At the r²SCAN level, hexagonal Ga2S3 shows a static dielectric constant of 9.3. As measured, Ga2S3 (γ, F-43m) has a static permittivity of 7.5 (298 K, infrared reflectivity).

At the r²SCAN level, Hf2AlC (hafnium aluminum carbide) in No. 166 (constrained to the Hf2GaC lattice) (remark: without LO-TO splitting) shows a highest zone-center phonon frequency of 600 cm-1.

According to GFN1-xTB (tight binding), Al6P5Sb in No. 156 has a bulk modulus of 71 GPa.

According to GGA-PBEsol, the Sr-Pt-In compound SrPt3In2 in No. 191 has an elastic constant C33 of 270.9 GPa, an elastic constant C44 of 53.68 GPa, a Poisson's ratio (Hill average) of 0.292, a longitudinal speed of sound in a polycrystal of 4.074 km/s, a transverse speed of sound in a polycrystal of 2.209 km/s and an elastic Debye temperature of 268.3 K.

According to DFT-LDA, ZnHfO3 (zinc hafnium oxide) in No. 148 (remark: doubtful: it includes the strain energy of another functional's geometry) has a formation energy of -2.96 eV/atom.

At the HSE level, CrB-type YSi in Cmcm (+0.8% uniaxial strain along [100]) shows a calculated band gap of 0.00 eV. In the lab, unstrained YSi (Cmcm) shows a band gap of 0 eV (metallic, no gap).

At the GGA-PBEsol level, Co2Pt2IrAl in P4mm shows an elastic constant C13 of 213.1 GPa, an elastic constant C33 of 268.0 GPa, an elastic constant C44 of 152.1 GPa, a largest spin moment on one atom of 1.878 μB, a Poisson's ratio (Hill average) of 0.313 and a longitudinal speed of sound in a polycrystal of 4.964 km/s.

At the GGA-PBEsol level, KNa4CuO2Se in P4/mmm (+1.5% uniaxial strain along [001]) (remark: without LO-TO splitting) shows a highest zone-center phonon frequency of 637 cm-1.

According to HSEsol, the Ti-Al compound TiAl in No. 11 has a calculated band gap of 0.00 eV. Experimentally, TiAl (P4/mmm) has a band gap of 0 eV (metallic, no gap).

According to HSE12, Ti2Sn in P63/mmc (-3% biaxial strain in the (0001) plane) has a lowest optical phonon at the zone centre (negative if imaginary) of 89.49 cm⁻¹.

According to HSE, ordered Sn0.3Si0.7 in No. 119 (remark: without LO-TO splitting) has a highest zone-center phonon frequency of 477 cm-1.

At the r²SCAN level, rock-salt TaC shows a lattice constant a of 4.462 Å, a density of 14.42 g/cm³, a mean distance to the nearest neighbour of 2.231 Å, a shortest distance from C to its first shell of neighbours of 2.231 Å and a longest distance from C to its first shell of neighbours of 2.231 Å. Experimentally, it has a = 4.455 Å (B1 (NaCl), MC_x) and a density of 14.5 g/cm³ (fcc).

At the r²SCAN level, CaHfF6 (calcium hafnium fluoride) in No. 225 shows a volume of 19.2 Å³/atom.

At the r²SCAN level, SrNiSi (strontium nickel silicide) in No. 129 shows a density of states within about 0.4 eV of the Fermi level of 0.645 states/eV per atom and a highest zone-centre vibration of the computed cell of 360.4 cm⁻¹.

According to r²SCAN, ordered SnSe0.5Te0.5 in No. 166 (remark: without LO-TO splitting) has a highest zone-center phonon frequency of 146 cm-1.

At the r²SCAN level, the Rh-Pd-Zn compound Rh2PdZn3 in No. 123 (under 12 GPa) shows a lowest optical phonon at the zone centre (negative if imaginary) of 118.2 cm⁻¹.

At the GGA-PBEsol level, Mg5CdZn4Sn2 in I4/mmm shows a volume of 19.3 Å³/atom.

According to r²SCAN, the Ta-Cr-Ti-Mn compound Ta2CrTiMn2 in No. 12 (remark: doubtful) has a density of 10.77 g/cm³, a mean distance to the nearest neighbour of 2.616 Å, a lattice constant a of 8.513 Å, a lattice constant b of 5.040 Å, a lattice constant c of 5.007 Å and a β of the conventional cell of 124.9 °.

According to PET-OMat-S (machine-learned potential), alpha-LaS2 in P21/c has a volume of 23.3 Å³/atom. Measurements on LaS2 (Pnma) find a volume of 22.93 Å³/atom (diffraction).

At the vdW-DF3-opt2 level, the Sr-Cu-Zn compound Sr2CuZn in No. 160 (uniaxial strain ∥ [11-20]: +3.6%) shows a density of states within about 0.2 eV of the Fermi level of 0.681 states/eV per atom and a mean Fermi velocity of 4.893 10⁵ m/s.

At the r²SCAN level, Rb2HgF5 in P4/mmm (on the lattice of Cs2HgF5) shows a mean distance to the nearest neighbour of 2.399 Å and a mean distance from the Rb site to its 10 nearest neighbours of 3.215 Å.

According to DD-RSH-CAM, Cs2H2SSe in No. 1 has a calculated band gap of 5.62 eV.

According to GGA-PBEsol, KF2 (potassium fluoride) in No. 166 (remark: without LO-TO splitting) has a highest zone-center phonon frequency of 544 cm-1.

At the r²SCAN level, GePb3C3Sn in R3m shows a volume of 21.4 Å³/atom.

According to TPSSh, InAl2NAs2 in No. 119 (biaxially strained by +3% in the (001) plane, cell otherwise fixed) has a calculated band gap of 0.29 eV.

At the r²SCAN level, the Sc-Pt-Pd-Zn compound ScPtPdZn in No. 119 shows a volume of 15.6 Å³/atom.

At the PET-MAD-S 1.6 (machine-learned potential) level, the Sc-Mg-Ag compound Sc3MgAg2 in No. 123 shows an elastic constant C44 of 44.48 GPa, a Poisson's ratio (Hill average) of 0.295, a longitudinal speed of sound in a polycrystal of 4.580 km/s, a transverse speed of sound in a polycrystal of 2.469 km/s and an elastic Debye temperature of 297.4 K.

According to r²SCAN, LuSc2Ga2N5 (lutetium scandium gallium nitride) in No. 166 has a mean electron effective mass of 0.45 m_e.

According to r²SCAN, CsLiZrBr4Cl2 in No. 5 has a formation energy of -2.00 eV/atom.

At the r²SCAN level, BaAuIn5 in P4/mmm shows a volume of 27.5 Å³/atom.

At the rev-vdW-DF2 level, the Li-Nb-Os-Pb compound LiNbOsPb in No. 216 shows a shear modulus (Hill average) of 50.83 GPa, a Young's modulus (Hill average) of 137.2 GPa, an elastic constant C11 of 205.7 GPa, an elastic constant C12 of 124.7 GPa and an elastic constant C44 of 59.15 GPa.

At the GGA-PBEsol level, Ca3Al2As4 (calcium aluminum arsenide) in No. 15 (-2.4% (010) biaxial strain) shows a volume of 22.7 Å³/atom.